compound	space group	case	theory	remark	result	experimental value
Cu12Sb4S13	I-43m	-	PBEsol	-	lattice parameter along the a axis 10.178 angstrom	a = 10.329 Å (X-ray diffraction)
monoclinic As1 Nb2 Rb3 Se11	Cc, #9	-	HSEsol	-	formation energy -0.84 eV per atom	-
CrSb2	Pnnm	-	HSEsol	-	lattice parameter along the a axis 6.096 angstrom; b 6.909 angstrom; unit-cell edge length c 3.233 angstrom	a = 6.025, b = 6.871 Å (marcasite, X-ray diffraction, on the paper's own axes)
alpha-sodium thioantimonate	-	-	r2SCAN+D3	the highest polar mode's	TO phonon wavenumber at the Brillouin zone centre 396 cm^-1	-
rhombohedral CsIO3 (cesium iodate)	R3m, #160	-	optB86b-vdW	-	calculated band gap E_g 2.82 eV	band gap = 4.2 eV (powder)
cubic Gd1 Pd3	Pm-3m, #221	-	rVV10	-	lattice parameter along the a axis 4.177 angstrom	a = 4.085 Å (304 K, X-ray diffraction)
Bi3FeMo2O12	C2/c	-	revPBE+D3	D3 may have made this false	formation energy -1.61 eV per atom	-
rock-salt barium telluride	Fm-3m, #225	-	HSE06	-	volume 43.6 Å^3/atom	volume = 42.62 Å³/atom (diffraction)
CdI2-type hafnium ditelluride	-	-	r2SCAN+D3	-	formation energy -0.99 eV per atom	-
cubic Cs (cesium)	Im-3m, #229	-	vdW-DF2	from a calculation that gave no moduli	second-order elastic constant C11 2.4 GPa; second-order elastic constant C12 2.3 GPa; second-order elastic constant C13 2.3 GPa; second-order elastic constant C33 2.4 GPa; second-order elastic constant C44 1.4 GPa; second-order elastic constant C66 1.4 GPa	C11 = 2.47 GPa (bcc, single crystal, 78 K), C12 = 2.06 GPa (cubic, single crystal, 78 K), C44 = 1.48 GPa (bcc, single crystal, 78 K)
B2 TmCd	-	-	r2SCAN+D3	-	formation energy -0.37 eV per atom	-
α-manganese molybdate	-	-	HSEsol	-	formation energy -2.05 eV per atom	formation enthalpy = -284.8 kcal/mol (298 K, solution calorimetry)
anti-NiAs-type chromium monohydride	-	-	LAK	-	lattice parameter along the a axis 2.895 angstrom; unit-cell edge length c 4.618 angstrom	a = 2.719, c = 4.433 Å (powder, 8 K, neutron diffraction)
MnPt	P4/mmm	-	LAK	in its own antiferromagnetic order	net spin moment 0.00 Bohr magnetons per atom	-
AlB2-type TiB2	P6/mmm	-	LAK	-	volume 8.6 Å^3/atom	volume = 8.55 Å³/atom (diffraction)
beta-iron monoboride	Pnma, #62	-	r2SCAN0	-	Fe spin moment 3.16 μ_B	ordered moment = 1.1 μB (for Fe, 4 K, magnetisation)
trigonal In2 S6 Zn3	P3m1, #156	-	revPBE	-	lattice parameter along the a axis 3.947 angstrom; unit-cell edge length c 18.717 angstrom	a = 3.87, c = 18.9 Å (diffraction)
orthorhombic calcium chloride	Pnnm, #58	-	optB86b-vdW	-	lattice parameter along the a axis 6.162 angstrom; b 6.463 angstrom; unit-cell edge length c 4.121 angstrom	a = 6.24, c = 4.2 Å (on the paper's own axes)
Ru2TiSi	Fm-3m	-	BEEF-vdW	-	volume 13.5 Å^3/atom	-
NaV2O4	C2/c	-	MS2	-	calculated direct gap E_g^dir 0.70 eV	-
Ag8GeS6	Pna21	-	r2SCAN	-	E_coh 3.18 eV per atom	-
FeB-type YNi	-	-	rev-vdW-DF2	-	formation energy -0.48 eV per atom	-
Pb4Ga4GeS12	P-421c	on the r2SCAN structure	CAM-B3LYP	-	calculated direct gap E_g^dir 5.91 eV	band gap = 2.28 eV (optical absorption edge)
orthorhombic Ba1 In2 La2 S7	Pbam, #55	-	r2SCAN+rVV10	-	volume 24.4 Å^3/atom	-